Task: estimate the PBE+D3 result for blythite (Mn5Si3O12) (remark: D3 may have made this false).
Answer: volume per atom 10.3 Å³/atom
Measurements on Mn5Si3O12 (Ia-3d) find a volume of 10.40 Å³/atom (diffraction).

Task: estimate the BLYP result for C15 GdRh2.
Answer: volume per atom 19.0 Å³/atom

Q: What does OFR2 give for sulvanite Cu3NbSe4?
A: The volume per atom is 22.0 Å³/atom.

Q: What does r2SCAN give for L12 Zr3Al?
A: The volume per atom is 21.0 Å³/atom.
Experimentally, Zr3Al (Pm-3m) has a volume of 21.18 Å³/atom (diffraction).

Q: What does LDA give for Gd(NO3)(OH)2 (No. 4)?
A: The volume per atom is 9.2 Å³/atom.
As measured, it has a volume of 10.11 Å³/atom (296 K, diffraction).

Q: What does revPBE give for BiSeI (No. 62) (remark: it relaxed far from the starting structure)?
A: The volume per atom is 57.2 Å³/atom.
As measured, it has a volume of 32.34 Å³/atom (293 K, diffraction).

Q: What does r2SCAN give for β-FeB (Pnma)?
A: The volume per atom is 8.1 Å³/atom.
When it is measured, the volume is 8.23 Å³/atom (300 K, diffraction).

Q: What does r2SCAN give for rutile-type RuO2?
A: The volume per atom is 10.5 Å³/atom.
In experiments on it, the volume is 10.46 Å³/atom (diffraction).

Task: estimate the r2SCAN+rVV10 result for BiMg2VO6 (No. 62).
Answer: volume per atom 13.0 Å³/atom

Task: estimate the HSEsol result for Heusler Co2TiSi.
Answer: volume per atom 11.4 Å³/atom

Q: What does r2SCAN+D4 give for γ-TiAl (No. 123)?
A: The volume per atom is 16.0 Å³/atom.

Task: estimate the vdW-DF-cx result for Ag7AsS6 (No. 198).
Answer: volume per atom 19.9 Å³/atom
Experiment gives it a volume of 20.52 Å³/atom (diffraction).

Q: What does vdW-DF3-opt2 give for Heusler Ni2VSn (No. 225)?
A: The volume per atom is 13.5 Å³/atom.
When it is measured, the volume is 13.74 Å³/atom (diffraction).

Q: What does B3LYP give for ZrSnS3 (No. 62) (remark: it relaxed far from the starting structure)?
A: The volume per atom is 28.7 Å³/atom.
In the lab, it shows a volume of 23.63 Å³/atom (295 K, diffraction).

Q: What does vdW-DF3-opt2 give for ReSi (No. 198)?
A: The volume per atom is 13.7 Å³/atom.
When it is measured, the volume is 13.61 Å³/atom (diffraction).

Q: What does r2SCAN give for Laves phase CsBi2 (Fd-3m)?
A: The volume per atom is 39.0 Å³/atom.